HISS gives CsCl-type NiMn a volume of 13 Å3/atom. When NiMn (Pm-3m) is measured, the volume is 13.23 Å³/atom (diffraction).
WC predicts that Ta4WRu3 (space group I4/mmm) (remark: doubtful: it includes the strain energy of another functional's geometry) has a formation energy per atom of -0.3 eV per atom.